Calculated properties

YNiIr [Pma2], 2 + 2 superlattice
functional: PET-OMat-S (machine-learned potential)
V/N: 16.7 Å³/atom

Al1 As2 Ga2 In1 N2 [Pmm2], 1/1 SL
functional: MACE-MPA-0 (machine-learned potential)
remark: doubtful: it relaxed to a cell whose proportions differ from the given one's by over 8%
compression modulus: 81 GPa

C2 Cs2 Pt1 [P-3m1]
functional: DFT (r2SCAN)
remark: doubtful
hole eff. mass (directional harmonic avg.): 0.375 m_e

Al1 Pt1 Sr1 [P-6m2]
functional: DFT-PBE
V/N: 25.1 Å³/atom

Zn2SeTe [P3m1]
functional: WC
V/N: 25.2 Å³/atom

Na3As-type Na3P
functional: DFT-PBEsol
formation enthalpy: -0.33 eV/atom
measured: formation enthalpy = -32 kcal/mol, or -0.347 eV/atom (Na3As type)

SrFeO2 [P4/mmm]
functional: DFT-PBEsol
V/N: 12.9 Å³/atom
measured: volume = 13.84 Å³/atom (diffraction)

FeCoPt2Pd2Ni2 [Pmmm], 1 + 1 superlattice
functional: EAM (force field)
V/N: 12.9 Å³/atom